Computed values

Compound; Space group; Case; experimental value; Method; Remark; Result
Zr6O; P-31m, No. 162; -; -; DFT (r2SCAN); -; bulk modulus B 116 GPa
ErAsSe; Pnma; neutral Se vacancy, Se-rich; -; DFT (r2SCAN); -; E_form 3.3 eV
cubic cadmium(II) selenide; F-43m, No. 216; -; band gap 1.7 eV (sphalerite, 300 K, direct), density 5.66 g/cm³ (zinc blende); hybrid DFT (HSE06); -; "calculated minimum direct band gap 1.47 eV; calculated SOC-corrected band gap 1.34 eV; density 5.48 g cm⁻³; signed distance to the hull of all other phases (positive above) -432 meV atom⁻¹"
Ti6GaC; R-3; (11-20) surface; -; DFT (r2SCAN); -; surface formation energy 2.1 J/m^2
Sr16Ni15RhO48; Cm, No. 8; -; -; r2SCAN+U; the magnetic order is undecided; "largest site-resolved magnetic moment 0.57 μ_B; Js 0.01 T; lowest energy among non-FM spin configurations, referenced to FM 1 meV per magnetic atom"
Sc3Ga5; Pnma; -; -; r2SCAN+rVV10; -; formation enthalpy -0.7 eV per atom
Mg2Zr3O8; C2/m; -; -; DFT (r2SCAN); -; magnetization M 0.0 μB/atom
La3NiSi3; Imm2; -; -; DFT (r2SCAN); the magnetic order is undecided; magnetization M 0.1 μB/atom
SrAu3In3; Pmmn; -; -; DFT (r2SCAN); -; formation enthalpy -0.6 eV per atom
Ruddlesden–Popper Li2SrTa2O7; I4/mmm, No. 139; -; "band gap 3.9 eV (powder, diffuse reflectance); Li2SrTa2O7 (Cmcm): optical gap 3.9 eV (roughly, at an unstated temperature, by diffuse reflectance, on a powder)"; hybrid DFT (HSE06); -; "calculated minimum direct band gap 4.16 eV; calculated SOC-corrected band gap 3.68 eV"
(0001)-oriented scandium monobromide surface; R-3m, No. 166; -; -; DFT (r2SCAN); -; adsorption energy of OOH calculated with the r²SCAN functional 4.61 eV
Ag4CdGe2S7; Cc, No. 9; -; -; r2SCAN+rVV10; -; flatness of the Wulff polyhedron 1.043
NaNi2S2; P-3m1, No. 164; -; -; DFT (r2SCAN); -; "density 4.36 g cm⁻³; signed distance to the hull of all other phases (positive above) 34 meV atom⁻¹; cohesive energy per atom 3.92 eV per atom; N(EF) 0.65 per eV per atom"
SrLu7W8O32; P1, No. 1; -; -; r2SCAN+U; -; "modulus of rigidity 71 GPa; E-modulus 185 GPa"
K3TaSe4; I-43m, No. 217; -; -; r2SCAN+rVV10; -; "density 4.07 g cm⁻³; signed distance to the hull of all other phases (positive above) 12 meV atom⁻¹; cohesive energy per atom 4.04 eV per atom"
(130)-oriented CaYCuSe3 surface; Cmcm, No. 63; -; -; DFT (r2SCAN); -; surface formation energy 0.5 J/m^2
Bi15ScO24; Pm, No. 6; -; -; hybrid DFT (HSE06); -; calculated band gap Eg 2.5 eV
Mg2Fe2Ge2N; C2/m; -; -; DFT (r2SCAN); -; formation enthalpy -0.2 eV per atom
Y2PS; I41/amd; -; -; r2SCAN+rVV10; -; bulk modulus B 97 GPa
BaSrZrNbO6; F-43m; -; -; DFT (PBEsol); -; "density 6.08 g cm⁻³; signed distance to the hull of all other phases (positive above) 41 meV atom⁻¹; N(EF) 0.21 per eV per atom"
Cu2CdSiSe4; Pmn21; (110) surface; -; DFT (r2SCAN); -; surface formation energy 0.2 J/m^2
(01-12)-oriented LiSrPd2As2 surface; P-3m1, No. 164; -; -; DFT (r2SCAN); -; "energy of carbon adsorption with the regularized-restored SCAN (r²SCAN) functional 3.262 eV; adsorption energy of CH3 calculated with the r²SCAN functional 0.62 eV; atomic carbon adsorption energy minus CH3 adsorption energy from the r²SCAN meta-GGA 2.64 eV"
SbTeS5; P1, No. 1; -; -; hybrid DFT (HSE06); -; "calculated minimum direct band gap 2.16 eV; calculated SOC-corrected band gap 1.93 eV"
1T-iridium ditelluride; -; -; -; vdW-DF-cx; -; formation enthalpy -0.2 eV per atom